{"formula": "alpha-quartz SiO2", "sg": "P3221, no. 154", "case": "biaxial ε∥ = +3%, (0001) plane", "xc": "r2SCAN+D3(BJ)-ATM", "volume [Å³ per atom]": 13.1, "expt.": "unstrained SiO2 (P3121): volume = 12.56 Å³/atom (diffraction)"}
{"formula": "CoNiCu2", "sg": "Pmm2, no. 25", "xc": "PET-OMat-S (machine-learned potential)", "lowest optical phonon at the zone centre (negative if imaginary) [cm⁻¹]": 112.5}
{"formula": "LaAgTa2O7", "sg": "I-4m2", "case": "-1% uniaxial strain along [110]", "xc": "optB88-vdW", "mean electron effective mass [electron masses]": 0.51}
{"formula": "Ru11Co", "sg": "Pmm2, no. 25", "xc": "SevenNet-0 (machine-learned potential)", "volume [Å³ per atom]": 13.8}
{"formula": "Ga4ScAlN6", "sg": "Cm, no. 8", "xc": "GGA-PBE", "volume [Å³ per atom]": 12.0}
{"formula": "TiNb3Co8", "sg": "P-4m2, no. 115", "case": "biaxial ε∥ = -0.5%, (001) plane", "xc": "MACE-MPA-0 (machine-learned potential)", "energy relative to the unstrained cell [meV/atom]": 0.510, "mean in-plane stress, positive in tension [GPa]": -1.300}
{"formula": "WMoSe4", "case": "isolated sheet", "xc": "GGA-PBEsol", "hole mass (harmonic mean over directions) [m_e]": 0.533}
{"formula": "SnSi7", "sg": "Pm", "case": "+1.5% biaxial strain in the (100) plane", "xc": "GFN1-xTB (tight binding)", "energy relative to the unstrained cell [meV/atom]": 5.275, "mean in-plane stress, positive in tension [GPa]": 2.412}